Simulation summary

crystal, space group, system, theory, result, lab value
cubic ZnBe3Se4, P-43m, -, "AMSET without the carriers' screening of phonons (r²SCAN's bands fitted to HSE06's, with spin-orbit coupling)", "μn at 900 K from AMSET 24 cm2/V·s; (S²σ)_max (n-type, T = 900 K, AMSET) 23.7 μW/(cm K²); Seebeck coefficient calculated with AMSET at 900 K and an electron concentration of 10¹⁹ cm⁻³ -437 uV/K; peak n-type ZT at 900 K with an assumed lattice thermal conductivity 1.05; AMSET electron mobility along the second-best axis at 900 K 24 cm2/V·s; polar optical phonon scattering rate of electrons in the pure crystal at 900 K 160.9 per ps", -
hexagonal Rb2Te2, P-62m, -, Boltzmann equation in r²SCAN+rVV10, mean phonon Γ/ω at 300 K (r2SCAN BTE) 10.28 %, -
orthorhombic NaBa3O, Amm2, (031) surface, DFT (r2SCAN), surface energy per unit area 0.23 J/m^2, -
SrCa(CO3)2, Pmc21, -, hybrid DFT (HSE06), calculated direct band gap 6.85 eV; calculated fundamental gap including spin–orbit effects 6.79 eV, -
corundum-type Mg4Nb2O9, -, -, DFT (r2SCAN), average volume per atom 10.7 Å3/atom, volume = 10.79 Å³/atom (diffraction)
tetragonal Ba3Sn2, P43212, -, Boltzmann equation in r²SCAN, "wave-like tunneling fraction of the lattice thermal conductivity at 300 K from the Boltzmann transport equation with r2SCAN 19.00 %; ratio of maximum to minimum directional lattice thermal conductivity at 300 K from the Boltzmann transport equation with the r2SCAN functional 1.02; lattice contribution to the thermal conductivity along the least conducting axis at 300 K, calculated by solving the BTE with the r²SCAN functional 0.71 W/mK; mean phonon Γ/ω at 300 K (r2SCAN BTE) 2.10 %; average lattice thermal conductivity at 300 K (r2SCAN) 0.70 W/mK", -
Ta3W5, R-3m, -, DFT (r2SCAN), average volume per atom 16.6 Å3/atom, -
A15 Mo3Os, -, (321) surface, DFT (r2SCAN), surface energy per unit area 3.20 J/m^2, -